Simulation summary

MgPb2SeTe2 (No. 71) by GGA-PBEsol -> enthalpy of formation -0.6 eV atom⁻¹
BaCdAsF (P4/nmm) by DD-RSH-CAM -> calculated min. direct gap 1.909 eV
RhN2 (Pnnm) by r2SCAN meta-GGA -> D_calc 7.882 g/cm³, average nearest-neighbour interatomic distance 1.561 angstrom, a 4.016 angstrom, lattice parameter b 4.868 angstrom, c-axis length 2.822 angstrom, average nearest-neighbor distance at the 6-coordinate Rh site 2.097 angstrom [lab value: a = 3.982, b = 4.858, c = 2.834 Å (on the paper's own axes)]
AuGa3As2Se2 (No. 115) by MACE-MPA-0 (machine-learned potential) -> enthalpy of formation -0.3 eV atom⁻¹
PbS2 (No. 186) by SCAN (remark: doubtful: the gap is so narrow that the bands may be inverted) -> hole eff. mass (directional harmonic avg.) 1.081 mₑ
Hg7Ag2 (No. 162) by PBEsol+D3(BJ) (remark: doubtful: it includes the strain energy of another functional's geometry) -> enthalpy of formation 0.1 eV atom⁻¹
Ag2CdSiS2Se2 (No. 5), -1.6% (001) biaxial strain by HSE06 hybrid DFT -> calculated min. direct gap 1.867 eV, median optical excitation energy 6.548 eV
YLuH2O2S2 (No. 6), +1.2% (001) biaxial strain by DSH -> calculated min. direct gap 5.005 eV, median optical excitation energy 8.932 eV
AgPtAu6 (I4/mmm), +2.25% biaxial strain in the (110) plane by r2SCAN meta-GGA -> average in-plane normal stress (+ tensile, − compressive) 2.639 GPa
YC (P63/mmc) by HISS+SOC -> density of electronic states g(E) within roughly 0.2 eV on either side of the Fermi level 0.726 states/eV per atom, avg. Fermi velocity v_F 3.377 10⁵ m/s, energy difference ΔE with respect to the Cmcm phase 452.6 meV per atom
Ca2Ti2As2OCl2 (No. 139), +1.5% biaxial strain parallel to (001), zero out-of-plane strain by GGA-PBEsol -> total magnetic moment per atom 0.0 μB/atom
NiV2S4 (No. 12) by HISS (remark: doubtful: a missing or small moment may come from starting with too little spin, or none) -> density of electronic states g(E) within roughly 0.4 eV on either side of the Fermi level 0.175 states/eV per atom
Pd4AuIn (No. 12), +0.8% (001) biaxial strain by r2SCAN meta-GGA -> a 9.003 angstrom, lattice parameter b 3.982 angstrom, c-axis length 5.735 angstrom, D_calc 12.61 g/cm³, average nearest-neighbour interatomic distance 2.825 angstrom, minimum first-shell distance around In 2.826 angstrom
Co3GeO4 (No. 121) by SevenNet-0 (machine-learned potential) -> bulk modulus B 103 GPa
WRu4NiAl2 (No. 166), +2.4% (10-10) biaxial strain by r2SCAN meta-GGA -> a 4.221 angstrom, c-axis length 21.12 angstrom, D_calc 10.50 g/cm³, average nearest-neighbour interatomic distance 2.560 angstrom, minimum first-shell distance around Ru 2.545 angstrom, distance from Ru to its farthest first-shell neighbor 3.042 angstrom
NaBiTi2O6 (R3), -2.4% biaxial strain in the (0001) plane by DFT-LDA -> CBM effective mass 1.36 mₑ
C6H12N2PdS4 (No. 2), at 1.5 GPa by rVV10 -> hole eff. mass (directional harmonic avg.) 2.268 mₑ
CoNi3Sn2 (P-3m1), -2.4% biaxial strain in the (0001) plane by r2SCAN meta-GGA -> strain perpendicular to the (0001) plane 1.442 %
CaY3Al8 (No. 160), -3% (0001) biaxial strain by MACE-MPA-0 (machine-learned potential) -> cell volume per atom 20 Å^3/atom
Pb3CdSnTe5 (No. 160), R3m ordering, 7% unlike pairs by GGA-PBEsol -> cell volume per atom 32 Å^3/atom
In3AuAl3Ge2 (No. 189), +2.4% (10-10) biaxial strain by r2SCAN meta-GGA (remark: doubtful) -> strain energy 8.058 meV per atom
ZnN (No. 216) by HSE06 hybrid DFT -> calculated energy gap 0.0 eV
NbV5C4 (P4/m) by BLYP (remark: doubtful: it includes the strain energy of another functional's geometry) -> enthalpy of formation -0.3 eV atom⁻¹
Ba3ZnO4 (No. 38) by GGA-PBEsol -> median optical excitation energy 6.835 eV